Simulation summary

| Crystal | Space group | Case | Functional | Remark | Result | observed |
|---|---|---|---|---|---|---|
| InGa3Al2As6 | Pm, No. 6 | neutral V_As center (site 2 of 6), calculated in a cell of 48 atoms | DFT-LDA | - | calculated max. energy gap near EF 0.447 eV; calculated HOMO-LUMO energy gap ΔEHL 0.000 eV | - |
| TiTaCo2Al4 | Pmm2, No. 25 | neutral Co_Ta center, pure-element reservoirs, 32-atom supercell | HSE06 hybrid DFT | doubtful: it includes the strain energy of another functional's geometry | formation enthalpy 0.6 eV | - |
| InGa4AlSb6 | Pm | neutral In-on-Ga antisite (site 1 of 4), 24-atom cell | vdW-DF | - | calculated HOMO-LUMO energy gap ΔEHL 0.050 eV | - |
| Tl2ZrS3 | P21/m, No. 11 | - | r2SCAN+rVV10 | - | unit-cell parameter a 7.896 Å; unit-cell parameter b 3.772 Å; length of lattice vector c 10.27 Å | a = 7.916, b = 3.765, c = 10.275 Å (on the paper's own axes) |
| ZrBi | P213 | - | DFT-LDA | doubtful: it includes the strain energy of another functional's geometry | heat of formation -0.5 eV per atom | - |
| LaPdAgSn2 | P4/nmm, No. 129 | - | DFT (PBEsol) | - | atomic volume 23 Å³/atom | - |
| Ca3Au2AgIn3 | P-62m, No. 189 | - | PET-OMat-S (machine-learned potential) | - | heat of formation -0.6 eV per atom | - |
| CsInVCl6 | P312, No. 149 | - | TASK | not the ground state | largest local spin magnetic moment μ_spin 2.733 Bohr magnetons | - |